Computed values

Q: What does GGA-PBEsol give for CsMg2Zn2As3 (Pmmm, orthorhombic)?
A: The directional harmonic mean hole mass ⟨1/m_h*⟩⁻¹ is 0.251 m_e.

Q: What does GGA-PBEsol give for NaRuO3 (P21/c, monoclinic)?
A: The mean bond length between the Na site and its 5 nearest neighbours is 2.379 Å.

Task: estimate the DFT-LDA result for BaMg2AgSi (I4mm).
Answer: ΔH_f -0.3 eV/atom

Q: What does HSE06+D3(BJ) give for ZrTiSe4 (P2/m, monoclinic) ((001) biaxial strain, ε_∥ = -3%, ε_⊥ = 0)?
A: The N(E) within ~0.2 eV of E_F is 0.098 states/eV per atom, the E(ε) − E(0) is 15.36 meV atom⁻¹ and the average in-plane stress (tensile positive) is -3.970 GPa.

Task: estimate the r2SCAN+rVV10 result for PtNi7 (P-6m2) (-2.4% biaxial strain in the (0001) plane).
Answer: computed bandgap energy 0.0 eV

Task: estimate the r2SCAN50 result for CaZnSiGeN4 (I-4) (+1% biaxial strain in the (001) plane).
Answer: computed minimum direct band gap 6.864 eV

Task: estimate the r²SCAN result for Rb3RhH6 (Fm-3m, cubic) (at 6 gigapascals).
Answer: CBM effective mass 0.57 m_e

Task: estimate the r²SCAN result for Ti2MnIr2PdGa2 (P-4m2, tetragonal).
Answer: density 11.60 g/cm³, avg. NN distance r_NN 2.603 Å, unit cell dimension a 4.222 Å, unit cell dimension c 6.271 Å and mean bond length between the Ga site and its 14 nearest neighbours 2.804 Å

Q: What does rVV10 give for BiSb3P4S4 (P1, triclinic)?
A: The computed minimum direct band gap is 0.839 eV.

Q: What does optB88-vdW give for Mn5Fe2Ni3 (P4/mmm)?
A: The N(E) within ~0.2 eV of E_F is 1.006 states/eV per atom, the spin polarization near E_F is 12.99 % and the maximum site-projected spin moment is 3.367 μB.

Q: What does r²SCAN give for Ti4VAl3 (I4/mmm) (on the lattice of Ti4VGa3)?
A: The C44 is 108.8 GPa, the isotropic Poisson ratio (VRH) is 0.317, the speed of sound (longitudinal, polycrystalline) is 7.154 km s⁻¹, the polycrystalline shear wave velocity is 3.700 km s⁻¹ and the Debye temperature from elastic wave velocities is 496.5 K.

Q: What does PET-OMat-S (machine-learned potential) give for Pb6S2SeTe3 (Pmmm, orthorhombic)?
A: The mean atomic volume is 32 Å3/atom.

Q: What does rev-vdW-DF2 give for HfPtSe3Te (Cm, monoclinic) (at 1.5 gigapascals)?
A: The mean atomic volume is 24 Å3/atom.

Task: estimate the r²SCAN result for Mo2GaC MAX phase (P63/mmc, hexagonal).
Answer: unit cell dimension a 3.062 Å, unit cell dimension c 13.07 Å, density 8.558 g/cm³ and avg. NN distance r_NN 2.275 Å
As measured, it has a = 3.01, c = 13.18 Å (MAX phase) and a density of 8.79 g/cm³ (theoretical density from lattice parameters).

Task: estimate the HSE06+D3 result for sulphur hexafluoride (Im-3m, cubic) (at 6 gigapascals) (remark: without LO-TO splitting).
Answer: highest Γ-point phonon frequency 924 cm^-1

Task: estimate the PBEsol+D3(BJ) result for Rb2KCu3As2 (R-3m) (remark: doubtful: it includes the strain energy of another functional's geometry).
Answer: ΔH_f -0.2 eV/atom

Q: What does HSE06+D3 give for Al2TeS4 (C2/m) (+4.5% shear strain between [010] and [100])?
A: The computed bandgap energy is 2.5 eV.

Task: estimate the GGA-PBEsol result for Sc2Rh6B (Fm-3m, cubic).
Answer: ΔH_f -0.8 eV/atom

Q: What does r²SCAN give for Sr2AgBi (P4/mmm, tetragonal) (ordered, space group P4/mmm, 33% unlike pairs)?
A: The density is 6.258 g/cm³ and the avg. NN distance r_NN is 3.483 Å.

Q: What does GAM give for Cd4SnSe2Te3 (Imm2, orthorhombic)?
A: The computed bandgap energy is 0.0 eV.

Q: What does N12-SX give for cubic Ba2BiTaO6 (Fm-3m, cubic) (at 10 gigapascals)?
A: The computed minimum direct band gap is 3.677 eV.
Measurements on Ba2BiTaO6 (R-3) find a band gap of 3.2 eV (film, 40 nm, optical absorption).

Q: What does HSEsol give for W4Se5S3 (Cm)?
A: The computed minimum direct band gap is 1.879 eV.

Task: estimate the mTASK result for Hg4SeS3 (Cmmm, orthorhombic).
Answer: N(E) within ~0.2 eV of E_F 0.416 states/eV per atom

Q: What does r²SCAN give for FePd7 (Fm-3m, cubic) ((110) biaxial strain, ε_∥ = +2.25%, ε_⊥ = 0)?
A: The N(E) within ~0.2 eV of E_F is 1.076 states/eV per atom, the spin polarization near E_F is -61.27 %, the maximum site-projected spin moment is 3.671 μB, the atomic orbital magnetic moment (most magnetic element) is 0.069 μB, the E(ε) − E(0) is 18.02 meV atom⁻¹ and the average in-plane stress (tensile positive) is 8.158 GPa.

Task: estimate the GGA-PBEsol result for post-aragonite CaCO3 (Pmmn) (at 8 GPa) (remark: doubtful).
Answer: CBM effective mass 1.74 m_e

Task: estimate the GGA-PBEsol result for MnFe14Al (Cmmm, orthorhombic) (ε_[001] = +1.5%, uniaxial).
Answer: longest Al–neighbour distance in the first coordination sphere 2.793 Å and mean transverse strain ε_trans -0.382 %

Q: What does rVV10 give for MgNi5Sn (P4/mmm, tetragonal)?
A: The lowest optical-branch frequency at the BZ center (negative for an imaginary mode) is 95.96 cm^-1.

Q: What does SevenNet-l3i5 (machine-learned potential) give for LiZr4TiGe4 (P4/m, tetragonal)?
A: The ΔH_f is -0.7 eV/atom.

Q: What does r²SCAN give for TaPbSe2 (P63/mmc)?
A: The C33 is 150.8 GPa, the C44 is 7.12 GPa and the isotropic Poisson ratio (VRH) is 0.331.

Q: What does PBEsol+SOC give for iron (Fm-3m, cubic) (ε_[111] = +0.5%, uniaxial) (remark: doubtful)?
A: The net spin moment is 0.4 μ_B/atom.
In experiments on unstrained Fe (α, bcc), the saturation moment per atom is 2.2 μB (low temperature).

Q: What does WC give for rutile tantalum dioxide (P42/mnm, tetragonal)?
A: The N(E) within ~0.2 eV of E_F is 0.383 states/eV per atom.

Q: What does PET-OMat-S (machine-learned potential) give for Mo3Co2NiSi3 (P3m1, trigonal) (+2% strain along the [1-100] axis, no transverse cell relaxation)?
A: The E(ε) − E(0) is 3.605 meV atom⁻¹ and the tension-positive uniaxial stress is 4.002 GPa.